DFT results

compound  symmetry  system  theory  result  measured
ordered Sn0.5Ge0.5O2  No. 65  +3% biaxial strain parallel to (001), zero out-of-plane strain  rigid-ion Morse (force field)  lowest zone-center optical phonon frequency (negative if imaginary) 151.2 cm⁻¹  -
ordered Mg0.75Zn0.25O  No. 215  biaxial ε∥ = -1%, (001) plane  DFT-PBE  lowest zone-center optical phonon frequency (negative if imaginary) 176.5 cm⁻¹; relative permittivity εr (electronic contribution, averaged over directions) 3.350; long-wavelength index of refraction (isotropic average) 1.830; birefringence (ne − no) -0.003  -
Ge3Si  P-4m2  -1.5% uniaxial strain along [100]  Tersoff (force field)  lowest zone-center optical phonon frequency (negative if imaginary) 169.9 cm⁻¹  -
magnesium orthogermanate  No. 164  biaxial ε∥ = +0.5%, (0001) plane  DFT-PBE  lowest zone-center optical phonon frequency (negative if imaginary) 124.0 cm⁻¹; relative permittivity εr (electronic contribution, averaged over directions) 3.143; long-wavelength index of refraction (isotropic average) 1.773; birefringence (ne − no) 0.070  unstrained Mg2GeO4 (Fd-3m): refractive index = 1.769 (powder, at 589 nm, grain immersion in white light)
3R-silver aluminate  -  -  DFT-PBE  lowest zone-center optical phonon frequency (negative if imaginary) 98.02 cm⁻¹; relative permittivity εr (electronic contribution, averaged over directions) 5.799  -
tetragonal perovskite lead titanate  -  ε_[001] = -2.25%, uniaxial  DFT-PBE  lowest zone-center optical phonon frequency (negative if imaginary) 95.76 cm⁻¹; relative permittivity εr (electronic contribution, averaged over directions) 6.270; long-wavelength index of refraction (isotropic average) 2.504; birefringence (ne − no) -0.078  unstrained PbTiO3 (P4mm): electronic permittivity = 7 (300 K), refractive index = 2.6977 (at 589 nm)
ordered In0.5Ga0.5Sb  No. 156  -  PET-OMAD-S (machine-learned potential)  lowest zone-center optical phonon frequency (negative if imaginary) 28.22 cm⁻¹  -
MgY2P2Br2  No. 160  -  PET-OMat-S (machine-learned potential)  lowest zone-center optical phonon frequency (negative if imaginary) 44.49 cm⁻¹  -